Simulation summary

| formula | symmetry | case | expt. | theory | remark | result |
|---|---|---|---|---|---|---|
| Bi2Te3 | R-3m | - | volume 33.95 Å³/atom (diffraction) | GFN1-xTB (tight binding) | - | mean atomic volume 30.2 Å^3/atom |
| SiGe | R3m | -3% (11-20) biaxial strain, out-of-plane dimension fixed | - | MACE-MPA-0 (machine-learned potential) | - | energy difference ΔE with respect to the unstrained lattice 25.52 meV per atom; average in-plane stress (tensile positive) -6.756 GPa |
| Zn2SiO4 phase II | - | under biaxial strain of -1% in the (001) plane | unstrained Zn2SiO4 (R-3): volume 12.52 Å³/atom (diffraction) | PBEsol | - | mean atomic volume 11.1 Å^3/atom |
| Mn3Sn | P6_3/mmc | spin polarization neglected | - | RPBE | - | density of states within about 0.2 eV of the Fermi energy 2.568 states/eV per atom |
| Mg2Hg4S5Se | P3m1 | - | - | PBE | - | direction-averaged hole mass mh (harmonic mean) 0.195 m0 |
| Ba2TiSnO6 | P4mm | +1% biaxial strain in the (001) plane | - | PBE | doubtful | direction-averaged hole mass mh (harmonic mean) 1.126 m0 |
| In2GaAlO6 | P-6m2 | under biaxial strain of -3% in the (0001) plane | - | MACE-MPA-0 (machine-learned potential) | - | energy difference ΔE with respect to the unstrained lattice 21.26 meV per atom; average in-plane stress (tensile positive) -10.36 GPa |
| PbSb2Te4 | I-4m2 | - | - | SevenNet-0 (machine-learned potential) | - | ΔEf -0.12 eV per atom |